1. TiIr3Al2 in P-3m1, (0001) surface: r2SCAN surface energy 1.9 J/m²
2. trigonal Ba3MgO9Ta2 in P-3m1: r2SCAN electronic permittivity 4.26, lowest optical vibration at Γ 100 cm⁻¹, highest vibration at Γ, with the longitudinal shift 812 cm⁻¹
3. tetragonal C3TaZr2 in I4/mmm: r2SCAN spread of the superconducting gap over the Fermi surface in r2SCAN 201 %, coherence length without defects in r2SCAN 316 nm, London penetration depth without defects in r2SCAN 45 nm, product of λ and the phonons' mean square energy in r2SCAN 1041 meV², logarithmic mean energy of the phonons that couple in r2SCAN 28.2 meV
4. orthorhombic As2Ce3Sb in Immm: r2SCAN+rVV10 formation energy -1.6 eV per atom
5. trigonal ordered CuGa0.5Al0.5O2 in P-3m1: r2SCAN lattice thermal conductivity along a at 300 K by the Boltzmann equation in r2SCAN 32.56 W/(m K), lattice thermal conductivity along b at 300 K by the Boltzmann equation in r2SCAN 32.56 W/(m K), lattice thermal conductivity along c at 300 K by the Boltzmann equation in r2SCAN 52.48 W/(m K), free path beyond which half of the heat is carried at 300 K by the Boltzmann equation in r2SCAN 142.7 nm, mean lattice thermal conductivity with one isotope of each element at 300 K by the Boltzmann equation in r2SCAN 39.83 W/(m K), share of the heat-carrying phonons' scattering that is by four-phonon collisions at 300 K by the Boltzmann equation in r2SCAN 9.0 %
6. orthorhombic AlO6Sc3 in Cmc21: HSE06 calculated band gap 6.0 eV
7. zinc-blende BP in F-43m: Boltzmann equation in the hybrid HSE06 share of the lattice thermal conductivity that is tunnelling between modes at 300 K by the Boltzmann equation in HSE06 0.11 %, ratio of the best direction's lattice thermal conductivity to the worst's at 300 K by the Boltzmann equation in HSE06 1.00, lattice thermal conductivity in its worst direction at 300 K by the Boltzmann equation in HSE06 555.52 W/(m K), mean width of the phonons, as a share of their frequency, at 300 K by the Boltzmann equation in HSE06 0.14 %, mean lattice thermal conductivity in HSE06 at 300 K 555.5 W/(m K) [observed: thermal conductivity = 350 W/(m K) (300 K)]
8. orthorhombic Co3O8V2: r2SCAN+U density 4.69 g/cm³, energy above competing phases -27 meV/atom [observed: density = 4.69 g/cm³ (orthorhombic stable form, X-ray density, X-ray diffraction)]
9. monoclinic Be2MgTe3 in Cc, temperature: 300, mass of: Mg, mass: 65.4: Boltzmann equation in r2SCAN, with Mg's mass set to 65.4 share of the lattice thermal conductivity that is tunnelling between modes at 300 K by the Boltzmann equation in r2SCAN, with one element's mass changed 1.14 %, share of the heat-carrying phonons' scattering that is by four-phonon collisions at 300 K by the Boltzmann equation in r2SCAN, with one element's mass changed 6.6 %, free path beyond which half of the heat is carried at 300 K by the Boltzmann equation in r2SCAN, with one element's mass changed 187.5 nm, lattice thermal conductivity along a at 300 K by the Boltzmann equation in r2SCAN, with one element's mass changed 10.99 W/(m K), lattice thermal conductivity along b at 300 K by the Boltzmann equation in r2SCAN, with one element's mass changed 10.31 W/(m K), lattice thermal conductivity along c at 300 K by the Boltzmann equation in r2SCAN, with one element's mass changed 10.87 W/(m K)
10. tetragonal Ag2CdSiTe4 in I-42m, temperature: 300, bands: hse06, carriers: holes, doping: 19: AMSET without the carriers' screening of phonons (r2SCAN's bands fitted to HSE06's, with spin-orbit coupling) Seebeck coefficient with 10¹⁹ holes per cm³ at 300 K by AMSET 221 μV/K, peak power factor with holes at 300 K by AMSET 9.1 μW/(cm K²), peak power factor with holes at 300 K by AMSET along the best axis 9.6 μW/(cm K²), ratio of the best axis's peak power factor with holes at 300 K by AMSET to the worst axis's at that doping 1.1, peak figure of merit with holes at 300 K for an assumed lattice 0.19
11. cubic As5Se8 in F-43m: r2SCAN+rVV10 formation energy 0.0 eV per atom
12. monoclinic ordered Mg0.5Hg0.5Te0.25Se0.75 in C2: HSEsol volume 29 Å³ per atom